r²SCAN+rVV10 gives CuFeO(OH)2F [Cc] a largest atomic moment of 3.74 μB, a magnetisation of 0.00 T and a lead of parallel spins over the best other order of -71 meV per magnetic atom. r²SCAN+U predicts that Ti7F27 [C2/m] has a largest atomic moment of 0.69 μB, a magnetisation of 0.00 T and a lead of parallel spins over the best other order of -24 meV per magnetic atom. r2SCAN gives La2BCO2 [I4mm] a largest atomic moment of 0.15 μB. r2SCAN predicts that cubic Laves phase YCo2 has a largest atomic moment of 1.47 μB, a magnetisation of 0.50 T, a size of the spin polarisation at Fermi level of 75 % and a lead of parallel spins over the best other order of 35.4 meV per magnetic atom. Experiment gives YCo2 (amorphous) a saturation moment per atom of 1.07 μB (approximate, moment per Co atom). PBE predicts that Mn2Ni4InSn [R-3m] has a largest atomic moment of 3.54 μB, a magnetisation of 0.88 T, a size of the spin polarisation at Fermi level of 19 % and a lead of parallel spins over the best other order of 47 meV per magnetic atom. r²SCAN+rVV10 gives Rb3CuCl5 [C2/c] (remark: the magnetic order is undecided) a largest atomic moment of 0.57 μB, a magnetisation of 0.04 T and a lead of parallel spins over the best other order of 0.0 meV per magnetic atom. r²SCAN+rVV10 gives CuCrBr5 [C2/m] a largest atomic moment of 2.82 μB, a magnetisation of 0.00 T and a lead of parallel spins over the best other order of -26 meV per magnetic atom. r²SCAN+U+rVV10 predicts that MnFeCl6 [P1] (remark: the magnetic order is undecided) has a largest atomic moment of 4.00 μB, a magnetisation of 0.00 T and a lead of parallel spins over the best other order of -17 meV per magnetic atom. r2SCAN gives Fe2AlGe [Fm-3m] a largest atomic moment of 1.16 μB, a magnetisation of 0.00 T, a size of the spin polarisation at Fermi level of 0.0 % and a lead of parallel spins over the best other order of -14.8 meV per magnetic atom. r²SCAN+U gives Li4Fe3MoO8 [R-3m] a largest atomic moment of 3.98 μB, a magnetisation of 0.93 T and a lead of parallel spins over the best other order of -93 meV per magnetic atom. r²SCAN+U gives Sr2CrMoO6 [C2/m] a largest atomic moment of 2.31 μB, a magnetisation of 0.00 T and a lead of parallel spins over the best other order of -20 meV per magnetic atom. r2SCAN predicts that Sr2CrMn2P3 [P3m1] has a largest atomic moment of 3.90 μB, a magnetisation of 0.00 T, a size of the spin polarisation at Fermi level of 0.0 % and a lead of parallel spins over the best other order of -236 meV per magnetic atom. r²SCAN+U gives Fe2BrF5 [Amm2] a largest atomic moment of 4.01 μB, a magnetisation of 0.00 T and a lead of parallel spins over the best other order of -104 meV per magnetic atom. r2SCAN gives CdFeF4 [I41/amd] a largest atomic moment of 3.58 μB, a magnetisation of 0.00 T and a lead of parallel spins over the best other order of -8 meV per magnetic atom. r²SCAN+rVV10 gives Na5Cu2Cl8 [Immm] a largest atomic moment of 0.50 μB, a magnetisation of 0.04 T and a lead of parallel spins over the best other order of 2 meV per magnetic atom. r²SCAN+U gives Ag3CoF6 [P21/c] a largest atomic moment of 3.08 μB, a magnetisation of 0.00 T and a lead of parallel spins over the best other order of -3.7 meV per magnetic atom. r2SCAN predicts that MnRh [Pm-3m] (remark: the magnetic order is undecided) has a largest atomic moment of 3.90 μB, a magnetisation of 0.00 T, a size of the spin polarisation at Fermi level of 0.0 % and a lead of parallel spins over the best other order of -1 meV per magnetic atom. Measurements on MnRh (tetragonal CuAu (L1_0) type, P4/mmm) find an ordered moment of 2.3 μB (for Mn, 77 K, neutron diffraction). PBE predicts that NaMgCoF5 [Cm] has a largest atomic moment of 2.40 μB, a magnetisation of 0.00 T and a lead of parallel spins over the best other order of -5 meV per magnetic atom. PBE+U gives FeGaF6 [Imma] a largest atomic moment of 4.02 μB, a magnetisation of 0.00 T and a lead of parallel spins over the best other order of -50 meV per magnetic atom. r²SCAN+U predicts that elpasolite-type K2LiFeF6 [Fm-3m] has a largest atomic moment of 4.08 μB, a magnetisation of 0.00 T and a lead of parallel spins over the best other order of -1 meV per magnetic atom. r²SCAN+U predicts that MnMo2O7 [R-3] has a largest atomic moment of 4.20 μB, a magnetisation of 0.00 T and a lead of parallel spins over the best other order of -3 meV per magnetic atom. r2SCAN gives V5Co4Ge4 [P-43m] a largest atomic moment of 0.90 μB, a magnetisation of 0.07 T, a size of the spin polarisation at Fermi level of 85 % and a lead of parallel spins over the best other order of 31 meV per magnetic atom. r2SCAN gives CoVO3 [Cmcm] a largest atomic moment of 2.45 μB, a magnetisation of 0.67 T and a lead of parallel spins over the best other order of 3 meV per magnetic atom. r²SCAN+rVV10 gives GdLuMn2I [P63mc] a largest atomic moment of 7.22 μB, a magnetisation of 0.00 T and a size of the spin polarisation at Fermi level of 0.0 %. r²SCAN+U gives Fe3CrO6 [C2] a largest atomic moment of 3.91 μB and a lead of parallel spins over the best other order of -192 meV per magnetic atom. r2SCAN predicts that SrIrPt [Imma] has a largest atomic moment of 0.14 μB, a magnetisation of 0.03 T, a size of the spin polarisation at Fermi level of 1 % and a lead of parallel spins over the best other order of 2 meV per magnetic atom. r²SCAN+rVV10 predicts that CsMoCl3 [P-6m2] has a largest atomic moment of 0.70 μB, a magnetisation of 0.00 T and a lead of parallel spins over the best other order of -2 meV per magnetic atom. r2SCAN gives KCoAsO4 [R-3] a largest atomic moment of 2.57 μB and a magnetisation of 0.00 T. Experimentally, it has a saturation moment per atom of 0.3143 μB (powder, in a saturating field, 2 K, SQUID magnetisation). r2SCAN predicts that HgPd2F6 [R3] has a largest atomic moment of 1.30 μB, a magnetisation of 0.00 T and a lead of parallel spins over the best other order of -182 meV per magnetic atom. PBE gives NpPdAuGe2 [I-4m2] a largest atomic moment of 3.81 μB, a magnetisation of 0.00 T, a size of the spin polarisation at Fermi level of 0.0 % and a lead of parallel spins over the best other order of -14 meV per magnetic atom. r2SCAN predicts that NaMn2AsS [I4mm] has a largest atomic moment of 3.85 μB, a magnetisation of 0.00 T and a lead of parallel spins over the best other order of -529 meV per magnetic atom. r2SCAN gives RbMnF4 [C2/c] (remark: the magnetic order is undecided) a largest atomic moment of 3.24 μB, a magnetisation of 0.51 T and a lead of parallel spins over the best other order of 0.0 meV per magnetic atom. When RbMnF4 (phase not stated) is measured, the ordered moment is 2.97 μB (for Mn, 1.5 K, neutron powder diffraction).